La2Sc2Sn2N (space group I4/mmm) was studied in PET-MAD-S 1.6 (machine-learned potential), where its volume per atom equals 25 A^3/atom.
Within HISS+SOC, Ni2SnSb (space group P-6m2) is found to have a volume per atom of 17 A^3/atom.
Ti2CoPb (space group F-43m) was studied in EAM (force field), where its volume per atom equals 20 A^3/atom.
Within r²SCAN, PbSc2RuO6 (space group R3) is found to have a volume per atom of 13 A^3/atom.
Al3InS6 (space group Cm) was studied in PET-OMat-S+D3(BJ) (machine-learned potential), where its volume per atom equals 25 A^3/atom.
ZnSnAs2 (space group R3m) was studied in PBEsol, where its volume per atom equals 25 A^3/atom. As measured, ZnSnAs2 (I-42d) has a volume of 25.04 Å³/atom (diffraction).
Rb2AuH (space group R-3m) was studied in r²SCAN, where its volume per atom equals 34 A^3/atom.
Within LDA, PbNb2GaSb2 (space group P-4m2) is found to have a volume per atom of 20 A^3/atom.